DFT results

According to PET-OMAD-S (machine-learned potential), CoPdS3 in R3c has a cell volume per atom of 15.2 A^3/atom.
According to PBEsol, SnSi4Ge4C in Cm has a cell volume per atom of 19.8 A^3/atom.
According to PET-OMAD-S (machine-learned potential), Sb2PBi in I-42d has a cell volume per atom of 25.7 A^3/atom.
At the HSE12s level, MgPbMn2Te4 in R3m (remark: not the ground state) shows a cell volume per atom of 36.6 A^3/atom.
At the PBEsol level, Y3Si7 in Cmmm shows a cell volume per atom of 18.4 A^3/atom.
At the PBEsol level, TiMoAl6 in Cmme (pressurized to 8 GPa) shows a cell volume per atom of 14.3 A^3/atom.
According to PBEsol, PbZn5S4Se2 in P3m1 has a cell volume per atom of 22.0 A^3/atom.
According to PBEsol, WIr2Co in I4/mmm has a cell volume per atom of 13.6 A^3/atom.
According to r²SCAN+rVV10, Fr2NiH4 in I4/mmm (pressurized to 1.5 GPa) has a cell volume per atom of 21.4 A^3/atom.
At the HISS level, CaCuO2 in Cmmm (+3% biaxial strain in the (010) plane) shows a cell volume per atom of 12.2 A^3/atom.
According to HSE06, Cu2HfTe3 in C2/m (-1.2% uniaxial strain along [100]) has a cell volume per atom of 24.9 A^3/atom. Experiment gives unstrained Cu2HfTe3 (C2/m) a volume of 24.42 Å³/atom (diffraction).
According to PBEsol, Heusler TiCo2Sn (under biaxial strain of +1.5% in the (110) plane) has a cell volume per atom of 13.8 A^3/atom. Experimentally, unstrained TiCo2Sn (Fm-3m) has a volume of 13.91 Å³/atom (diffraction).
According to vdW-DF3-opt2, simple cubic phosphorus has a cell volume per atom of 14.7 A^3/atom. In the lab, P (Cmce) shows a volume of 19.03 Å³/atom (293 K, diffraction).
At the PET-OMat-S (machine-learned potential) level, CuSn6Sb2 in P-62m shows a cell volume per atom of 26.8 A^3/atom.
According to vdW-DF-C09, Li2GeTe3 in Imm2 has a cell volume per atom of 30.4 A^3/atom.
According to rVV10, SnSSe in Ima2 (Ima2 configuration, 71% heteroatomic pairs) has a cell volume per atom of 31.2 A^3/atom.
At the r²SCAN+D4 level, Sb4TeSe3Cl4 in P3m1 shows a cell volume per atom of 29.6 A^3/atom.
At the BEEF-vdW level, CO (carbon monoxide) in Pnma (pressurized to 1 GPa) shows a cell volume per atom of 19.8 A^3/atom.
According to PET-OMat-S (machine-learned potential), LaSeF (lanthanum fluoride selenide) in P6_3/mmc (under biaxial strain of -1% in the (0001) plane) has a cell volume per atom of 21.2 A^3/atom.
According to rVV10, VW3Se7Te in P3m1 has a cell volume per atom of 21.9 A^3/atom.
At the PET-OMAD-S (machine-learned potential) level, Y4SiGeTe2 in Cmmm shows a cell volume per atom of 26.2 A^3/atom.
At the PBEsol level, Ir4Zn3In3 in P2/m shows a cell volume per atom of 17.4 A^3/atom.
At the EAM (force field) level, NiAgCu6 in Pmm2 (under biaxial strain of -1% in the (010) plane) shows a cell volume per atom of 12.5 A^3/atom.
According to r2SCAN, HfZr2Pt4Sb4 in I-42m has a cell volume per atom of 23.1 A^3/atom.